Benchmark for Ba2CdOsO6 (Fm-3m)

### Lattice constant a
| source | value | notes |
|---|---|---|
| PBEsol | 8.28 Å | calculated |
| PBE | 8.423 Å | calculated |
| lab | 8.363 Å | double perovskite |
| lab | 8.319 Å | powder, 295 K, X-ray diffraction |